Calculated properties

Crystal	Space group	System	Theory	Calculated band gap [eV]	experiment
BaSrHf2O6	P4/mmm	-1.5% biaxial strain in the (001) plane	HSE06@PBE	5.42	-
α-GaPO4	P3121	-	PBE0@PBE	7.10	band gap = 7.1 eV
ordered Ga0.375Al0.625N	#8	-	HSE06@PBE	4.59	-
tetragonal BaTiO3	#99	biaxial ε_∥ = -0.5%, (100) plane	PBE0	4.08	unstrained BaTiO3 (P4mm): band gap = 3.05 eV (ceramic, 298 K)
MnSe	#166	-	DFT-PBEsol	0.30	MnSe (NaCl type, Fm-3m): band gap = 2.5 eV
alpha-PbO	P4/nmm	-	DFT-r2SCAN	1.61	band gap = 1.9 eV (tetragonal alpha-PbO, optical measurement)
YHF2	P4/mmm	-	DFT (LDA)	3.69	-
HfMoCN	#156	biaxial ε_∥ = -2.4%, (0001) plane	DFT-PBEsol	0.00	-